First-principles data

compound; space group; case; functional; remark; result; lab value
Al6Co5Cu; Cmmm; -; BLYP; -; "DOS within ~0.4 eV of EF 0.527 states/eV per atom; electron spin polarization in an energy window around EF 8.22 %; max. atomic spin moment ms 0.272 μB"; -
Ca2FeP2Ru3Si2; Ima2; -; r²SCAN; -; formation energy per atom -0.8 eV/atom; -
Al3Pd2Y; P6/mmm; keeping the UPd2Al3 lattice; GGA-PBEsol; -; "DOS within ~0.2 eV of EF 0.418 states/eV per atom; polycrystalline shear modulus in the Voigt-Reuss-Hill approximation 72.01 GPa; Young's modulus E in the Hill approximation 181.8 GPa; second-order elastic constant C11 209.0 GPa; second-order elastic constant C12 73.80 GPa; second-order elastic constant C13 82.10 GPa"; -
C5H5Br5; P2_1/c; under 8 GPa; DFT-LDA; -; calculated Eg 3.1 eV; -
Li2HgSiSe4; C2; -; r²SCAN; -; atomic volume 24 Å³ per atom; -
CoCu3Al6; P3m1; -; WC; doubtful: it includes the strain energy of another functional's geometry; formation energy per atom -0.3 eV/atom; -
Pb3Se5Sn2; I4/mmm; -0.5% (001) biaxial strain; vdW-DF; doubtful: the gap is so narrow that the bands may be crossed or inverted; calculated direct band gap 0.085 eV; -
BaN3Ru; Cmcm; -; PET-OMAD-S (machine-learned potential); -; formation energy per atom -0.3 eV/atom; -
O4Pb3; Pbam; under uniaxial strain of -0.5% in the [100] direction; GGA-PBEsol; -; atomic volume 17 Å³ per atom; unstrained O4Pb3 (P42/mbc): volume 18.20 Å³/atom (293 K, diffraction)
Mg2MnZr2; I4/mmm; -; mBEEF; -; calculated Eg 0.0 eV; -
AgAsNi; F-43m; -; r²SCAN; -; formation energy per atom 0.1 eV/atom; -
Br5ClCrCs2; I4mm; spin polarization neglected; r²SCAN; -; calculated Eg 0.0 eV; -
Pd3Sc2Y; P4/mmm; -; PET-OMat-S (machine-learned potential); -; "second-order elastic constant C44 34.42 GPa; Poisson's ratio (Voigt–Reuss–Hill average) 0.354; longitudinal wave velocity of the polycrystalline aggregate 4.501 km/s; isotropic aggregate VS 2.141 km/s; θD^el 267.0 K"; -
ordered Hf0.5Zr0.5Ni2; P-3m1; -; MACE-MPA-0 (machine-learned potential); -; bulk elastic modulus 166 GPa; -
Al2Ga4InP7; R3m; -; r²SCAN; -; formation energy per atom -0.5 eV/atom; -
Ta3Sc2S6; R32; -; AM05; -; calculated Eg 0.0 eV; -
HfZr3Ti3Ga; P3m1; -; r²SCAN; -; DOS within ~0.4 eV of EF 0.958 states/eV per atom; -
HfTi2Zn2Al2; Cm; Cm order with 70% unlike pairs; r²SCAN; -; "DOS within ~0.4 eV of EF 0.684 states/eV per atom; energy relative to the ordered Cmmm structure -0.324 meV/atom"; -
Au2In2Sb; P-3m1; -1% (0001) biaxial strain; r²SCAN; -; "unit-cell parameter a 4.415 Å; c 7.116 Å; ρ 10.30 g/cm³; mean NN distance 2.808 Å; shortest Au nearest-neighbour distance 2.770 Å; first-shell Au bond distance (max.) 3.031 Å"; -
XeF2; I4/mmm; -1.5% uniaxial strain along [001]; mBEEF; -; hole effective mass mh* harmonically averaged over directions 1.996 m0; -
C4H5N3O2; P1; -; GLLB-SC; -; hole effective mass mh* harmonically averaged over directions 1.824 m0; -
Ta2WMoN4; P3m1; at 8 GPa; LDA (VWN); -; DOS within ~0.2 eV of EF 0.298 states/eV per atom; -
Pt3In2; P63/mmc; -2% uniaxial strain along [1-100]; GGA-PBEsol; -; calculated Eg 0.0 eV; unstrained Pt3In2 (P63/mmc): band gap 0 eV (a metal, no gap)
In2O6PbZr; R3; keeping the Sc2PbZrO6 lattice; GW (G0W0@r²SCAN); -; "strong-absorption onset (α = 10 μm⁻¹) 4.426 eV; reflectance at 589 nm 13.70 %; index of refraction n for 589 nm light 2.175; extinction coefficient at 589 nm 0.000; index of refraction n for 193 nm light 2.710; extinction coefficient at 193 nm 0.971"; -
C10H6S2; P-1; under 0.5 GPa; rVV10; -; atomic volume 11 Å³ per atom; C10H6S2 (P-1) at ambient pressure: volume 11.80 Å³/atom (298 K, diffraction)
AgPt6Zr; P4/mmm; -2.4% (001) biaxial strain; r²SCAN; -; atomic volume 16 Å³ per atom; -
SeTe2; R3m; under 0.5 GPa; HSE06+D3; -; atomic volume 30 Å³ per atom; -
CGeLaSiW2; P4mm; -; HISS; -; calculated Eg 0.0 eV; -
NbW6Al; P4/mmm; +2.4% biaxial strain in the (001) plane, other dimensions held; GGA-PBEsol; -; calculated Eg 0.0 eV; -
LiRhSe2; P-3m1; -; PBE0; -; calculated Eg 2.0 eV; -
AlNb3Ru4; R-3m; -; WC; doubtful: the average over energy may be far from the value at the Fermi level itself, and can even change the other way; DOS within ~0.2 eV of EF 0.912 states/eV per atom; -
TiV5W2; I4/mmm; -; GGA-PBEsol; -; bulk elastic modulus 214 GPa; -